compound, space group, theory, remark, ΔE_f [eV atom⁻¹], experiment
InB3N3Sb, #25, PET-OMAD-S (machine-learned potential), doubtful: it includes the strain energy of another functional's geometry, -0.15, -
Pb2OFCl, #67, DFT (PBE), -, -1.60, -
WReSe2Te2, P3m1, MACE-MPA-0 (machine-learned potential), doubtful: it includes the strain energy of another functional's geometry, -0.13, -
V4Si3Ge, #47, DFT (PBEsol), doubtful: it includes the strain energy of another functional's geometry, -0.32, -
Hf2Ti2VN5, #44, MACE-MPA-0 (machine-learned potential), -, -1.63, -
LiAgCl2, #166, PBE+D3(BJ), -, -1.32, -
CdScS2Cl, #10, DFT (PBE), doubtful: it includes the strain energy of another functional's geometry, -1.08, -
SnWO5, #6, DFT (r2SCAN), doubtful: it includes the strain energy of another functional's geometry, -1.94, -
TiTaNbC3, #6, WC, doubtful: it includes the strain energy of another functional's geometry, -0.78, -
Pb2BiVO6, #123, DFT (PBE), not the ground state, -1.34, -
γ-Si3N4, -, r2SCAN+D4, -, -1.21, "formation enthalpy -776 kJ/mol, or -1.149 eV/atom (powder, oxide melt drop solution calorimetry)"
CoAg, #221, MACE-MPA-0 (machine-learned potential), -, 0.57, -
Cs2Ag8Te3Se3, #25, DFT (r2SCAN), doubtful: it includes the strain energy of another functional's geometry, -0.38, -
ZrTeSe, #156, PET-MAD-S 1.6 (machine-learned potential), doubtful: it includes the strain energy of another functional's geometry, -1.30, -
ScInN2, #166, DFT-LDA, doubtful: it includes the strain energy of another functional's geometry, -1.12, -
Ga2Al3N2As3, #8, DFT (PBE), -, -0.43, -
IrRhCo2, #8, optB88-vdW, doubtful: it includes the strain energy of another functional's geometry, 0.07, -
BiGaS3, R3c, DFT (PBEsol), -, -0.44, -
Ga3AlAs2Bi2, #8, DFT-LDA, doubtful: it includes the strain energy of another functional's geometry, -0.08, -
CrSnO4, #14, PBE+U, -, -1.70, -
TiSi3C4, Cm, PET-OMAD-S (machine-learned potential), -, 0.30, -
Ni3FeSi4, #146, DFT (PBEsol), -, -0.60, -
Sc2In2AlGaN6, Pm, MACE-MPA-0+D3(BJ) (machine-learned potential), -, -0.88, -
Pb2ZrTiO6, #99, DFT (r2SCAN), -, -2.68, -